[DFT-PBE] fcc gold, uniaxial strain ε = -1.6% along [001]: volume per atom = 18.2 Å³ per atom; vs expt.: unstrained Au (Fm-3m): volume = 16.88 Å³/atom (293 K, diffraction)
[MS2] rock-salt gallium phosphide: density of states N(E) averaged over approximately EF ± 0.2 eV = 0.522 states/eV per atom, avg. Fermi velocity vF = 8.018 10⁵ m/s, relative energy vs. the sphalerite-type polymorph = 422.9 meV/atom
[DFT-r2SCAN] OsAl2 in I4/mmm, -1.6% biaxial strain in the (001) plane: total energy per atom referenced to zero strain = 9.132 meV/atom, average in-plane normal stress (+ tensile, − compressive) = -6.759 GPa
[DFT-PBEsol] FeNiHf₂O₆ in R3: net magnetic moment μ = 0.60 Bohr magnetons per atom
[DFT-PBEsol] ZrGe₂ (zirconium digermanide) in Cmcm, uniaxial strain ε = +2.4% along [100]: density of states N(E) averaged over approximately EF ± 0.2 eV = 0.266 states/eV per atom, total energy per atom referenced to zero strain = 4.842 meV/atom, stress along the uniaxial loading direction (positive for tension) = 3.729 GPa
[DFT-PBE] SiCO4 in C2 (remark: doubtful): hole eff. mass (directional harmonic avg.) = 5.958 m₀
[PBE+U] Ba2Fe3AgO6 in Fmmm: volume per atom = 15.7 Å³ per atom
[PET-MAD-S 1.6 (machine-learned potential)] TiWSn₄ in Fdd2 (remark: without LO-TO splitting): ω_max(Γ) = 264 cm⁻¹
[RPBE] SrCrO₄ (strontium chromate) in I4₁/amd: volume per atom = 16.9 Å³ per atom; vs expt.: SrCrO4 (P21/c): volume = 14.26 Å³/atom (diffraction)
[DFT-PBE] Hf₃ZrO₈ in Amm2, (001)-plane biaxial strain: -0.8%: lattice constant a = 3.569 angstrom, b-axis length = 7.135 angstrom, c-axis length = 10.52 angstrom, theoretical density = 9.356 g/cm3, average nearest-neighbour interatomic distance = 2.058 angstrom, min. O–1NN distance = 2.054 angstrom
[DFT (LDA)] Hf₂Ni in I4/mcm: formation energy per atom = -0.38 eV/atom
[DFT-PBE] Pr₃Ni₆Ga₂ in Im3̄m: formation energy per atom = -0.43 eV/atom
[PET-MAD-S 1.6 (machine-learned potential)] KBiO2 in R-3m, at 10 GPa: volume per atom = 15.6 Å³ per atom; vs expt.: KBiO2 (C2/c) at ambient pressure: volume = 18.92 Å³/atom (diffraction)
[PET-MAD-S 1.6 (machine-learned potential)] Ti₄ZnGeC₂ in P6̄m2: elastic stiffness constant C44 = 79.24 GPa
[PBE+D3] w-indium nitride, (0001)-plane biaxial strain: +3%: total energy per atom referenced to zero strain = 18.66 meV/atom, average in-plane normal stress (+ tensile, − compressive) = 5.957 GPa
[HSEsol] SnO₂ (tin dioxide) in P4₂/mnm, keeping the WO₂ lattice: theoretical smallest direct gap = 3.421 eV; vs expt.: unstrained SnO2 (rutile, P42/mnm): band gap = 3.5 eV